Computed values

Within revPBE, brunogeierite (Fe2GeO4) is found to have a cell length a of 8.514 angstrom. Experiment gives Fe2GeO4 (Fd-3m) a = 8.411 Å (spinel, normal spinel).
Within AM05, siderite (FeCO3) in R-3c is found to have a C33 of 128 GPa, a C44 of 43.8 GPa and a C66 of 53.3 GPa. Measurements on it find a C33 of 125 GPa (by Brillouin spectroscopy), a C44 of 41 GPa (by Brillouin spectroscopy) and a C66 of 59 GPa (give or take 3, by Brillouin spectroscopy).
Within PBE0, Ba3Gd2P4S16 in Pbcn is found to have an E_f of -1.34 eV atom⁻¹.
L21 Ni2NbSn was studied in vdW-DF3-opt2, where its E_f equals -0.22 eV atom⁻¹.
Within PBE0, monoclinic CoP2 in P21/c, no. 14 (with r2SCAN cell and atomic positions) is found to have a calculated Eg (direct) of 1.38 eV. When CoP2 (P21/c) is measured, the band gap is 0.34 eV (powder, temperature dependence of resistivity).
tetragonal BaMoO4 (with r2SCAN cell and atomic positions) was studied in G0W0 from HSE06, where its calculated bandgap equals 6.96 eV. As measured, it has an optical gap of 4.43 eV (at an unstated temperature, by optical absorption, on a single crystal).
sillenite-type Bi12TiO20 was studied in GGA-PBE, where its E_f equals -1.36 eV atom⁻¹.
Within PBE+D3, ZnMn2O4 in I41/amd (remark: the highest polar mode's) is found to have a zone-centre transverse optical phonon frequency of 588 cm⁻¹.
Within BLYP, orthorhombic BiMg2VO6 in Pnma, no. 62 is found to have an atomic volume of 14.1 Å³ per atom.
Within revPBE, monoclinic NaCrSi2O6 in C2/c, no. 15 is found to have a cell length a of 9.799 angstrom, a unit cell dimension b of 8.870 angstrom, a lattice constant c of 5.370 angstrom and an angle β between lattice vectors a and c of 107.72 degrees. In experiments on NaCrSi2O6 (C2/c), a = 9.579, b = 8.722, c = 5.267 Å (single crystal, 297 K, single-crystal X-ray diffraction, on the paper's own axes).
Within G0W0 from r2SCAN, 2H-SnS2 (lattice parameters and atomic positions from r2SCAN+rVV10) is found to have a calculated bandgap of 2.64 eV. Experimentally, it has a band gap of 2.1 eV (n-type).
Within OFR2, orthorhombic ZnGeN2 in Pna21 is found to have an E_f of -0.33 eV atom⁻¹.